Calculated properties

Q: What does GGA-PBEsol give for rock-salt SnTe [No. 225] (+2% isotropic strain within the (111) plane) (remark: doubtful: the k-mesh, or the interpolation on it, may be too coarse)?
A: The frequency of the lowest Γ-point optical mode (negative values denote imaginary frequencies) is -26.32 cm^-1.

Task: estimate the r²SCAN result for tetragonal Sc$_2$InN$_3$ [No. 139].
Answer: frequency of the lowest Γ-point optical mode (negative values denote imaginary frequencies) 139.7 cm^-1, lattice thermal conductivity at 300 K, averaged over x, y and z 18.30 W m⁻¹ K⁻¹, κ$_L$ (⊥ c, 300 K) 20.71 W m⁻¹ K⁻¹ and κ$_l$,avg (300 K, no isotope scattering) 18.32 W m⁻¹ K⁻¹

Task: estimate the EAM (force field) result for orthorhombic TiCoNiAl [No. 47].
Answer: frequency of the lowest Γ-point optical mode (negative values denote imaginary frequencies) -64.52 cm^-1

Task: estimate the r²SCAN+D3(BJ)-ATM result for rhombohedral Ca$_4$N$_2$HCl [No. 166].
Answer: frequency of the lowest Γ-point optical mode (negative values denote imaginary frequencies) 71.33 cm^-1, orientationally averaged electronic relative permittivity ε$_r$,∞ 4.556, static refractive index n(0) averaged over directions 2.134 and birefringence (n$_e$ − n$_o$) -0.058

Q: What does PET-OMat-S (machine-learned potential) give for zinc-blende GaSb [No. 216] (-2% isotropic strain within the (001) plane)?
A: The frequency of the lowest Γ-point optical mode (negative values denote imaginary frequencies) is 216.8 cm^-1, the lattice thermal conductivity at 300 K, averaged over x, y and z is 24.06 W m⁻¹ K⁻¹, the κ$_L$ (⊥ c, 300 K) is 23.76 W m⁻¹ K⁻¹, the κ$_L$ along the c axis at 300 K is 24.66 W m⁻¹ K⁻¹ and the κ$_l$,avg (300 K, no isotope scattering) is 24.68 W m⁻¹ K⁻¹.
As measured, unstrained GaSb (cubic, F-43m) has a thermal conductivity of 0.33 W/(cm K) (300 K) and a thermal conductivity of 0.35 W/(cm K), or 35 W/(m K) (298 K).

Task: estimate the r²SCAN+D3(BJ) result for monoclinic TiSnS$_3$Se [No. 6] (under an applied pressure of 8 GPa).
Answer: frequency of the lowest Γ-point optical mode (negative values denote imaginary frequencies) 65.04 cm^-1

Q: What does SevenNet-l3i5 (machine-learned potential) give for tetragonal NbRuRhAl [No. 119]?
A: The frequency of the lowest Γ-point optical mode (negative values denote imaginary frequencies) is 88.83 cm^-1.

Task: estimate the GGA-PBEsol result for AgLaO2 [R-3m].
Answer: frequency of the lowest Γ-point optical mode (negative values denote imaginary frequencies) 86.56 cm^-1, orientationally averaged electronic relative permittivity ε$_r$,∞ 4.952, static refractive index n(0) averaged over directions 2.225 and birefringence (n$_e$ − n$_o$) -0.072

Task: estimate the r²SCAN result for rutile SnO2 [P42/mnm] (-1% biaxial strain in the (110) plane).
Answer: frequency of the lowest Γ-point optical mode (negative values denote imaginary frequencies) 103.8 cm^-1, lattice thermal conductivity at 300 K, averaged over x, y and z 49.21 W m⁻¹ K⁻¹, κ$_L$ (⊥ c, 300 K) 41.17 W m⁻¹ K⁻¹, κ$_L$ along the c axis at 300 K 65.27 W m⁻¹ K⁻¹ and κ$_l$,avg (300 K, no isotope scattering) 52.36 W m⁻¹ K⁻¹
Experimentally, unstrained SnO2 (P42/mnm) has a thermal conductivity of 30.3 W/(m K) (ceramic, 311 K, 98% SnO2, bulk density 6.62 g/cm3) and a thermal conductivity of 98 W/(m K) (along c, 300 K). Experimentally, unstrained SnO2 (rutile, P42/mnm) has a thermal conductivity of 55 W/(m K) (in the basal plane).

Q: What does HISS+SOC give for rock-salt GaTe (-1% [111] uniaxial strain)?
A: The frequency of the lowest Γ-point optical mode (negative values denote imaginary frequencies) is 57.82 cm^-1.

Q: What does r²SCAN+D3(BJ) give for monoclinic SnBrI$_3$ [No. 4] (under an applied pressure of 2 GPa) (remark: doubtful)?
A: The frequency of the lowest Γ-point optical mode (negative values denote imaginary frequencies) is 16.39 cm^-1.

Task: estimate the PET-MAD-S 1.6 (machine-learned potential) result for chalcopyrite CuTlTe$_2$ (-0.5% isotropic strain within the (001) plane).
Answer: frequency of the lowest Γ-point optical mode (negative values denote imaginary frequencies) 43.83 cm^-1

Q: What does PET-OMat-S (machine-learned potential) give for InAlPSb [Pmm2]?
A: The frequency of the lowest Γ-point optical mode (negative values denote imaginary frequencies) is 34.02 cm^-1.

Q: What does GGA-PBEsol give for trigonal Ta$_4$Nb$_5$ [No. 164]?
A: The frequency of the lowest Γ-point optical mode (negative values denote imaginary frequencies) is 62.44 cm^-1, the phonon-limited in-plane resistivity ρ$_{ab}$ at 300 K is 19.02 μΩ·cm, the phonon-induced electrical resistivity in the c direction at 300 K is 19.37 μΩ·cm, the electron-phonon coupling strength λ is 1.098 and the mean free path of electrons at 300 K is 2.755 nm.

Q: What does r²SCAN give for trigonal Co$_2$SiGe$_2$ [No. 164]?
A: The frequency of the lowest Γ-point optical mode (negative values denote imaginary frequencies) is 147.1 cm^-1.

Q: What does MACE-MPA-0 (machine-learned potential) give for tetragonal Al$_2$SbBi [No. 122]?
A: The frequency of the lowest Γ-point optical mode (negative values denote imaginary frequencies) is 59.41 cm^-1.